Computed values

When GeSSe (I2$_1$2$_1$2$_1$, #24) is calculated with mTASK, the calculated bandgap is 3.09 eV.
When Rb2CaMgAs2 (P-4m2) is calculated with PBEsol (remark: doubtful), the static dielectric constant is 12.1.
In experiments on Zr3Al (Pm-3m), the volume is 21.18 Å³/atom (diffraction). We ran MS1 on Zr$_3$Al (Pmm2, #25) and found that its average volume per atom is 21.4 Å³/atom.
As measured, MgS (Fm-3m) has a volume of 17.61 Å³/atom (diffraction). We ran PBEsol+D3 on MgS (P4$_2$/mnm, #136) and found that its average volume per atom is 23.0 Å³/atom.
We ran HSE06 on GaInSb (P6$_3$/mmc, #194) and found that its calculated bandgap is 0.00 eV.
Measurements on unstrained Cu4Pd (P42/m) find a volume of 12.44 Å³/atom (diffraction). When Cu$_4$Pd (I4/m, #87) (+1.5% uniaxial strain along [001]) is calculated with MACE-MPA-0 (machine-learned potential), the average volume per atom is 12.8 Å³/atom.
We ran r2SCAN on In$_2$GeO (I$\bar{4}$2d, #122) and found that its DOS near E$_F$ (about ±0.2 eV) is 0.094 states/eV per atom.
We ran LAK on SnLiAs (R$\bar{3}$m, #166) (-3% biaxial strain in the (10-10) plane) and found that its average volume per atom is 23.3 Å³/atom.
When LaFClI (R3m, #160) (-1.5% biaxial strain in the (0001) plane) is calculated with PET-MAD-S 1.6+D3(BJ) (machine-learned potential) (remark: without LO-TO splitting), the top zone-centre optical mode is 320 cm^-1.
We ran PBEsol on Ba2TlVO6 (I4/m) and found that its minimum optical phonon frequency ω$_{min}$ at the Γ point (imaginary modes negative) is 33.02 cm^-1, its mean clamped-ion dielectric constant is 7.114 and its long-wavelength index of refraction (isotropic average) is 2.667.
We ran PBEsol on AgK$_2$CsO$_2$ (I4/mmm, #139) and found that its elastic tensor component C$_{13}$ is 22.35 GPa, its elastic tensor component C$_{33}$ is 67.74 GPa, its elastic tensor component C$_{44}$ is 4.85 GPa, its Voigt-Reuss-Hill Poisson ratio ν$_{VRH}$ is 0.349, its longitudinal sound speed in the polycrystalline material is 3.341 km s⁻¹ and its polycrystalline transverse sound velocity is 1.610 km s⁻¹.
We ran HSE06 on Al$_7$As$_5$Sb$_2$ (R3m, #160) (at 3 GPa) and found that its dilatation ΔV/V is -3.952 %.
When Zn$_2$AgCuRb$_2$Se$_4$ (C2/m, #12) is calculated with LDA, the calculated direct gap E$_g$,dir is 1.479 eV.
We ran optB86b-vdW on purple gold (Al$_2$Au) and found that its DOS near E$_F$ (about ±0.2 eV) is 0.307 states/eV per atom and its ⟨v$_F$⟩ is 10.89 10⁵ m/s.
We ran r2SCAN on AlCd$_2$Ca$_3$ (P4/mmm, #123) (on the lattice of Ca3Mg2Al) and found that its average nearest-neighbour interatomic distance is 3.353 angstrom and its average distance from the Cd site to its 14 nearest neighbors is 3.605 angstrom.
In experiments on AlV2C (P63/mmc), the resistivity is 25 μΩ cm (300 K). We ran PBEsol on AlV$_2$C (R3m, #160) and found that its intrinsic resistivity at 300 K is 16.2 μΩ·cm.
When In$_5$N$_2$As$_3$ (Imm2, #44) is calculated with PBEsol, the minimum optical phonon frequency ω$_{min}$ at the Γ point (imaginary modes negative) is 42.46 cm^-1.
We ran r2SCAN on ordered InP$_{0.75}$As$_{0.25}$ (P3m1, #156) and found that its average volume per atom is 26.4 Å³/atom.
As measured, unstrained Ta3Au (Pm-3n) has a volume of 17.78 Å³/atom (diffraction). We ran HSE12s on A15 Ta3Au (Pm-3n) (+0.5% uniaxial strain along [001]) and found that its average volume per atom is 17.8 Å³/atom.
When GaPtSc (P$\bar{6}$m2, #187) is calculated with PET-MAD-S 1.6 (machine-learned potential), the heat of formation is -1.09 eV atom⁻¹.
When Mg2Ge4Te2SSe3 (Cm) is calculated with PBEsol (remark: doubtful), the electron effective mass is 0.29 mₑ.
We ran HSE06 on Bi$_2$ZnCaBa (Cmc2$_1$, #36) (+0.5% biaxial strain in the (001) plane) and found that its calculated bandgap is 0.42 eV.
We ran MACE-MPA-0 (machine-learned potential) on Rh$_2$RuScB (P4/mmm, #123) and found that its bulk modulus B$_0$ is 198 GPa.
When Zn$_4$SiGeO$_8$ (F$\bar{4}$3m, #216) is calculated with DD-r2SCANH, the calculated direct gap E$_g$,dir is 5.229 eV.
When Mo$_2$W (P$\bar{1}$, #2) (-3% biaxial strain in the (010) plane) is calculated with PET-MAD-S 1.6 (machine-learned potential), the ΔE vs. the undeformed cell is 34.01 meV atom⁻¹ and the average in-plane normal stress (+ tensile, − compressive) is -11.52 GPa.
When PdBaS$_2$O$_6$ (C2/c, #15) is calculated with PBEsol, the heat of formation is -1.57 eV atom⁻¹.
We ran BEEF-vdW on BaSi2 (P6/mmm) (+0.5% uniaxial strain along [11-20]) and found that its minimum optical phonon frequency ω$_{min}$ at the Γ point (imaginary modes negative) is -85.41 cm^-1.
We ran LDA on FeAlSr$_6$O$_2$ (Fm$\bar{3}$m, #225) (remark: doubtful) and found that its average volume per atom is 24.4 Å³/atom.
When PtF$_2$Br$_2$ (Cmmm, #65) is calculated with r2SCAN+D3(BJ), the electron effective mass is 0.64 mₑ.
We ran PBEsol on WGe$_2$ (I4/mmm, #139) (+1% biaxial strain in the (001) plane) and found that its DOS near E$_F$ (about ±0.2 eV) is 0.274 states/eV per atom, its ⟨v$_F$⟩ is 4.416 10⁵ m/s, its ΔE vs. the undeformed cell is 3.845 meV atom⁻¹ and its average in-plane normal stress (+ tensile, − compressive) is 4.117 GPa.
We ran HSE06 on YInGa (P3m1) (on the lattice of LaInGa) and found that its calculated bandgap is 0.00 eV.
When Fe$_3$Ru$_3$ZrHf$_2$Si$_3$ (Imm2, #44) is calculated with MACE-MPA-0 (machine-learned potential), the Voigt–Reuss–Hill shear modulus is 91.33 GPa, the aggregate Young's modulus Y (VRH) is 238.4 GPa, the maximum phonon frequency at Γ (simulation cell) is 295.1 cm^-1, the ZrRuFeSi–HfRuFeSi mixing energy (F$\bar{4}$3m endmembers as reference) is -0.734 meV atom⁻¹, the Voigt-Reuss-Hill Poisson ratio ν$_{VRH}$ is 0.305 and the longitudinal sound speed in the polycrystalline material is 5.723 km s⁻¹.